First-principles data

According to LAK, Co2TiGa (Fm-3m) has a ΔH_f of -0.4 eV/atom. Experimentally, it has a formation enthalpy of -217 kJ/mol (give or take 0.027, at 298 K, by direct synthesis calorimetry). According to HSE, rock-salt CoO (Fm-3m) (on the r2SCAN+U structure) (remark: on the structure from r²SCAN+U) has an electronic dielectric constant of 4.91. Experiment gives CoO (Fm-3m) an electronic permittivity of 5.3 (experimental column of Table I). According to HSEsol, SrB6 (Pm-3m) has a calculated energy band gap of 0.3 eV. When it is measured, the band gap is 1.0 eV (cubic hexaboride (CaB6 type), 20 K, ARPES). At the GGA-PBE level, YGa (Cmcm) shows a lattice constant a of 4.344 Å, a cell parameter along the b axis of 10.912 Å and a unit-cell parameter c of 4.073 Å. In the lab, it shows a = 4.302, b = 10.86, c = 4.073 Å (on the paper's own axes). At the DD-r²SCANH with spin-orbit coupling level, Na2ZnGe2S6 (Cc) (at the r2SCAN geometry) shows a calculated energy band gap of 4.3 eV. In experiments on it, the band gap is 3.25 eV. At the optB88-vdW level, ilmenite-type MgTiO3 shows an average volume per atom of 10 Å³/atom. Measurements on MgTiO3 (R-3) find a volume of 10.25 Å³/atom (diffraction). At the AM05 level, livingstonite (HgSb4S8) shows a calculated smallest valence-to-conduction band separation at the same k-point of 1.35 eV. According to PBE+D3, Heusler Co2FeGe has a ΔH_f of -0.2 eV/atom. Experiment gives Co2FeGe (Fm-3m) a formation enthalpy of -46 kJ/mol (give or take 0.022, at 298 K, by direct synthesis calorimetry). According to HSE, CsYCdSe3 (Cmcm) has a calculated energy band gap of 3.1 eV. Experiment gives it an optical gap of 2.54 eV (for light along the 11.1 Å axis, at an unstated temperature, by optical absorption, on a single crystal). At the QSGW with the vertex level, matlockite-type BiOI (structure from r2SCAN with the rVV10 vdW correction) shows a calculated smallest valence-to-conduction band separation at the same k-point of 2.99 eV. Experiment gives it a smallest direct gap of 1.94 eV (298 K, optical absorption). According to OFR2, rhombohedral GeTe has an average volume per atom of 26 Å³/atom. When GeTe (Fm-3m) is measured, the volume is 27.16 Å³/atom (diffraction). According to r²SCAN+rVV10, Sr2ZnSn2OS6 (P-42_1m) has a ΔH_f of -1.4 eV/atom.